Calculated properties

rSCAN gives the magnesium tin oxide Mg2Sn3O5 (R3m) (at the lattice parameters of Mg2Zn3O5) a calculated band gap Eg of 0.00 eV.
In the lab, unstrained SnS2 (P-3m1) shows a band gap of 2.34 eV (indirect absorption edge at 5-300 K). GW (G0W0 from LDA) predicts that berndtite (tin disulfide) (P-3m1) ((0001)-plane biaxial strain: +1.6%) has a calculated band gap Eg of 1.91 eV.
Experiment gives SiO2 (phase not stated) a band gap of 9.0 eV (indirect). AM05 gives low cristobalite (silica) a calculated band gap Eg of 5.75 eV.
HSE06 predicts that MnSnCl6 (R3) (+1% biaxial strain in the (0001) plane) has a calculated band gap Eg of 3.18 eV.
HSE06@PBE predicts that CaSrNF (R3m) ((0001)-plane biaxial strain: -0.5%) has a calculated band gap Eg of 2.96 eV.
As measured, Ga0.2In0.8P (alloy, F-43m) has a band gap of 1.54 eV (single crystal, 300 K, direct, absorption). PBEsol predicts that the indium gallium phosphide In4GaP5 (Imm2) has a calculated band gap Eg of 0.68 eV.
Experimentally, HgSe (F-43m) has a band gap of 0.0 eV (zero-gap material). WC gives cinnabar-phase mercury selenide (P3_121) a calculated band gap Eg of 0.00 eV.
When HfO2 (phase not stated) is measured, the band gap is 5.8 eV (approximate). HSE06 predicts that rutile HfO2 (P42/mnm) has a calculated band gap Eg of 5.52 eV.
vdW-DF-C09 predicts that Zr2S3Te (P3m1) (at the lattice parameters of Sn2S3Te) has a calculated band gap Eg of 0.00 eV.
PBE gives AlAsO4 (aluminum arsenate) (I-4) (+1.6% biaxial (001) strain at constant perpendicular cell length) a calculated band gap Eg of 4.43 eV.
PBEsol gives GeSiS2Se2 (C2) a calculated band gap Eg of 1.38 eV.
HSE06@PBE gives a sheet of GaTe (+1% uniaxial strain in its plane, at right angles to a shortest lattice vector) a calculated band gap Eg of 2.12 eV.
LDA predicts that SnGe2S3 (Cm) (remark: doubtful: the gap is so narrow that the bands may be crossed or inverted) has a calculated band gap Eg of 0.11 eV.
PBE gives TaNbO5 (I4mm) a calculated band gap Eg of 1.38 eV.
Experiment gives unstrained BaTiO3 (perovskite) a band gap of 3.4 eV (thermal gap (electron-hole ionisation enthalpy), extrapolated to 0 K). GW (G0W0 from PBEsol) predicts that rhombohedral BTO ((0001)-plane biaxial strain: +1%) has a calculated band gap Eg of 4.38 eV.
r2SCAN predicts that MgHg3Ge2Se8 (C2) (+1.6% biaxial (001) strain at constant perpendicular cell length) has a calculated band gap Eg of 0.77 eV.
PBE predicts that the aluminum bismuth iron oxide AlBiFe2O6 (C2/m) (remark: not the ground state) has a calculated band gap Eg of 0.00 eV.
GW (G0W0 from PBEsol) predicts that In4P3As (Pm) has a calculated band gap Eg of 0.79 eV.
PBE gives the tin germanide Sn2Ge3 (R-3m) (+1.6% biaxial (0001) strain at constant perpendicular cell length) a calculated band gap Eg of 0.00 eV.
PBE+D3(BJ) gives In3GaSe3S (P3m1) ((0001)-plane biaxial strain: -1.2%) a calculated band gap Eg of 0.63 eV.
HSEsol gives the copper cadmium tin oxide Cu2CdSnO4 (C2/m) a calculated band gap Eg of 1.42 eV.
PBEsol gives intermetallic GaAl2 (I4/mmm) (+0.8% [100] uniaxial strain) a calculated band gap Eg of 0.00 eV.
PBE predicts that TaMoW2CN3 (P3m1) has a calculated band gap Eg of 0.00 eV.
PBE predicts that the yttrium scandium aluminum nitride YSc6AlN8 (Pmm2) (+4.5% shear, axes [001] and [100]) (remark: doubtful: the gap is so narrow that the bands may be crossed or inverted) has a calculated band gap Eg of 0.12 eV.